Computed values

* Sr3Zn2As2Se2 (#166): r²SCAN+rVV10 atomic volume 26 Å^3/atom
* TiWO5 (titanium tungsten oxide) (#85): r2SCAN atomic volume 13 Å^3/atom
* GaAl4N5 (P21): r²SCAN+rVV10 atomic volume 11 Å^3/atom
* TcN (Pm-3m): r2SCAN atomic volume 11 Å^3/atom
* Li2CrThN4 (lithium chromium thorium nitride) (#121), spin-paired calculation: r2SCAN atomic volume 11 Å^3/atom
* Ni4V9O27 (P1): r²SCAN+U atomic volume 11 Å^3/atom
* intermetallic Mg2Ag3Ga (#65): r2SCAN atomic volume 17 Å^3/atom
* SrGdAlO4 (Cmcm): r2SCAN atomic volume 12 Å^3/atom
* intermetallic FePt2Cd (#139): r2SCAN atomic volume 16 Å^3/atom
* MnReAsO7 (#147): r²SCAN+U+rVV10 atomic volume 13 Å^3/atom
* stannite copper cadmium tin selenide (#121): r²SCAN+rVV10 atomic volume 24 Å^3/atom [observed: volume = 24.26 Å³/atom (diffraction)]
* CsTi2W5Bi (P4/nmm): r²SCAN+rVV10 atomic volume 22 Å^3/atom
* MoZn4In8Sn3Sb15Te (#6): r²SCAN+rVV10 atomic volume 33 Å^3/atom
* intermetallic NbCoAl (#63): r2SCAN atomic volume 14 Å^3/atom
* CaCd(AsO4)(OH) (#15): r2SCAN atomic volume 13 Å^3/atom
* intermetallic V2WCr (#225): r2SCAN atomic volume 14 Å^3/atom
* gadolinium zirconate (#227): HSE06 atomic volume 13 Å^3/atom
* Y4O4NF (P-3m1): r²SCAN+rVV10 atomic volume 14 Å^3/atom
* BaCoN (Pnma): r2SCAN atomic volume 20 Å^3/atom
* Sc5Zr5N4 (scandium zirconium nitride) (#164): PBEsol atomic volume 16 Å^3/atom
* KTa4C2N4 (#11): r2SCAN atomic volume 14 Å^3/atom
* Mo36N19 (molybdenum nitride) (#12): r2SCAN atomic volume 12 Å^3/atom
* Ag2In6Ga2As7Te3 (#5): r2SCAN atomic volume 29 Å^3/atom
* Cs2HfTe3 (cesium hafnium telluride) (#63): r²SCAN+rVV10 atomic volume 44 Å^3/atom
* Mg7Nb18O36 (magnesium niobium oxide) (#6): r2SCAN atomic volume 12 Å^3/atom
* Sr2BeSb2 (P42/mcm): r²SCAN+rVV10 atomic volume 30 Å^3/atom
* dicalcium germanide (#225): r2SCAN atomic volume 31 Å^3/atom [observed: Ca2Ge (P63mc): volume = 31.39 Å³/atom (diffraction)]
* BaIr2P2 (I4/mmm): r²SCAN+rVV10 atomic volume 20 Å^3/atom [observed: volume = 19.58 Å³/atom (diffraction)]
* Cu4TiSe4 (I-42m): HSE06 atomic volume 20 Å^3/atom
* Zn4GaSbSe8 (#81): r²SCAN+rVV10 atomic volume 24 Å^3/atom
* CaB2C2 (#127): PBEsol atomic volume 10 Å^3/atom
* CsSi27Sb3 (#65): r2SCAN atomic volume 23 Å^3/atom